Compound & Space group & Case & Theory & Remark & Result & experimental value \\
\hline
CaAu$_2$Si$_2$ & #139 & - & PET-MAD-S 1.6 (machine-learned potential) & - & lowest optical-branch frequency at the BZ center (negative for an imaginary mode) 42.20 cm^-1 & - \\
YIn2S3 & P-3m1 & on the lattice of YSc2S3 & PBEsol & without LO-TO splitting & highest-frequency Γ mode without LO–TO splitting 299 cm^-1 & - \\
Ba$_2$ZnCd & #225 & - & HSE12+SOC & - & calculated E$_{gap}$ 0.00 eV & - \\
SrBe2P2 & P-3m1 & - & PET-OMAD-S+D3(BJ) (machine-learned potential) & - & V/N 16.3 A^3/atom & - \\
InGa$_3$AlAs$_2$Sb$_3$ & #8 & P = 6 GPa & TASK & - & calculated E$_{gap}$ 1.22 eV & - \\
Sr$_2$CN$_2$F$_2$ & #164 & ε_[1$\bar{1}$00] = +0.5%, uniaxial & optPBE-vdW & - & lowest optical-branch frequency at the BZ center (negative for an imaginary mode) 67.06 cm^-1 & - \\
Nb8AsP7 & Cmm2 & - & r2SCAN & - & lowest optical-branch frequency at the BZ center (negative for an imaginary mode) 92.28 cm^-1 & - \\
Ta$_3$Rh$_5$ & #65 & -1.6% (001) biaxial strain & HSE06 & - & calculated E$_{gap}$ 0.00 eV & - \\
silver iodate & #160 & - & r2SCAN+D4 & - & V/N 17.0 A^3/atom & AgIO3 (Pca21): volume 15.94 Å³/atom (diffraction) \\
Al$_2$GeTe & #122 & - & PBEsol & - & lowest optical-branch frequency at the BZ center (negative for an imaginary mode) 65.92 cm^-1; average lattice thermal conductivity at 300 K 18.80 W m⁻¹ K⁻¹; lattice contribution to the thermal conductivity normal to the c axis at 300 K 19.13 W m⁻¹ K⁻¹; c-axis lattice thermal conductivity at 300 K 18.12 W m⁻¹ K⁻¹; orientation-averaged phonon thermal conductivity at 300 K for isotopically pure material 19.62 W m⁻¹ K⁻¹ & - \\
BaIn$_5$ & #191 & - & r2SCAN & - & intrinsic resistivity at 300 K 43.0 μΩ cm & - \\
Ba$_2$ScAgO$_4$ & #123 & - & r2SCAN+D3(BJ)-ATM & - & ΔE$_f$ -2.75 eV/atom & - \\
MgPdO$_3$ & #182 & - & RPA@r2SCAN & - & ΔE$_f$ -1.33 eV/atom & - \\
Ca2PdZnP2 & P-6m2 & - & rVV10 & - & V/N 20.6 A^3/atom & - \\
HfSn$_3$Zr$_4$N$_2$ & #69 & with the lattice vectors of HfTi$_3$Zr$_4$N$_2$ & PBEsol & - & calculated E$_{gap}$ 0.00 eV & - \\
Ti$_2$VMoN$_2$ & #44 & - & r2SCAN & - & V/N 11.9 A^3/atom & - \\
NiSiS$_3$ & #12 & - & r2SCAN+rVV10 & - & ΔE$_f$ -0.69 eV/atom & - \\
4H-silicon carbide & #186 & +1.5% (10$\bar{1}$0) biaxial strain & MN12-SX & - & calculated E$_{gap}$ 3.06 eV & unstrained SiC (4H, P63mc): band gap 3.3 eV \\
W$_2$RuIr & #139 & - & r2SCAN & - & volumetric mass density 18.53 g cm⁻³; mean nearest-neighbour distance 2.749 Å; unit cell dimension a 3.917 Å; unit cell dimension c 7.718 Å; avg. NN distance at the Ir site (12 neighbors) 2.756 Å & - \\
V$_3$Pb & #63 & - & SevenNet-0 (machine-learned potential) & doubtful; without LO-TO splitting & highest-frequency Γ mode without LO–TO splitting 207 cm^-1 & - \\
Cu2InGaO4 & P-6m2 & - & PBEsol & - & ΔE$_f$ -1.22 eV/atom & - \\
Ag$_2$P$_2$O$_7$ & #12 & +3.38% shear, axes [001] and [010] & MACE-MPA-0 (machine-learned potential) & without LO-TO splitting & highest-frequency Γ mode without LO–TO splitting 988 cm^-1 & - \\
MgBiSbF$_{12}$ & #1 & +3% (001) biaxial strain & r2SCAN+rVV10 & - & strain energy E$_s$ 4.291 meV per atom; mean in-plane stress (negative in compression) 1.661 GPa & - \\
TaCuGe & #194 & with the lattice vectors of ZrCuGe & HISS & - & lowest optical-branch frequency at the BZ center (negative for an imaginary mode) 84.00 cm^-1 & - \\